Formula & Space group & Method & Remark & Result & measured \\
\hline
K$_3$Cr$_2$P$_3$S$_{12}$ & P2$_1$/c & LDA & it relaxed far from the starting structure & a 9.461 Å; b lattice parameter 11.643 Å; c lattice constant 18.739 Å; unit cell parameter beta 113.29 degrees & - \\
lead hexaferrite (PbFe$_{12}$O$_{19}$) & - & HSEsol & - & a 5.836 Å; c lattice constant 22.809 Å & a = 5.877, c = 23.02 Å (magnetoplumbite (M-type), 298 K) \\
Sr2(VO)3(SeO3)5 & Pnma & HSE & - & a 17.089 Å; b lattice parameter 10.682 Å; c lattice constant 9.097 Å & a = 16.921, b = 10.644, c = 9.059 Å (293 K, diffraction, on the paper's own axes) \\
Na$_3$Sn$_2$ClF$_6$ & R$\bar{3}$c & optB86b-vdW & - & a 5.732 Å; c lattice constant 43.014 Å & a = 5.741, c = 43.503 Å (296 K, X-ray diffraction) \\